GGA-PBEsol predicts that rhombohedral La4Sn3 (R-3) has an atomic volume of 31.8 Å³ per atom. PET-MAD-S 1.6 (machine-learned potential) gives tetragonal RbAgBr3 (I4/m) an atomic volume of 31.1 Å³ per atom. optB88-vdW gives tetragonal S (sulfur) (P4_2/mnm) (at 4 GPa) an atomic volume of 20.4 Å³ per atom. When S (Fddd) at ambient pressure is measured, the volume is 26.15 Å³/atom (293 K, diffraction). r²SCAN gives tetragonal Au4Sn (I4/m) an atomic volume of 18.6 Å³ per atom. SevenNet-0 (machine-learned potential) predicts that hexagonal SrAg4Zn (P-6m2) (+1% biaxial strain in the (0001) plane) has an atomic volume of 22.2 Å³ per atom. GGA-PBEsol gives orthorhombic CsNa5As2 (Immm) an atomic volume of 32.3 Å³ per atom. GGA-PBEsol gives α-quartz silica (P3_221) an atomic volume of 12.9 Å³ per atom. Experimentally, it has a volume of 12.57 Å³/atom (diffraction). GGA-PBEsol predicts that monoclinic Mn2V2Se3S3 (Pm) has an atomic volume of 16.2 Å³ per atom. r²SCAN predicts that Mg2ZnAs2 (Ibam) has an atomic volume of 19.7 Å³ per atom. r2SCAN+rVV10 gives trigonal Mo3Co2NiSi3 (P3m1) (-1% uniaxial strain along [1-100]) an atomic volume of 14.0 Å³ per atom. MACE-MPA-0 (machine-learned potential) gives tetragonal BaCu2P2 (P4/nmm) (+1.5% biaxial strain in the (001) plane) an atomic volume of 18.9 Å³ per atom. GGA-PBEsol gives orthorhombic BaNiO2 (Cmcm) (+0.8% biaxial strain in the (100) plane) an atomic volume of 15.4 Å³ per atom. Experimentally, unstrained BaNiO2 (Cmcm) has a volume of 15.66 Å³/atom (diffraction).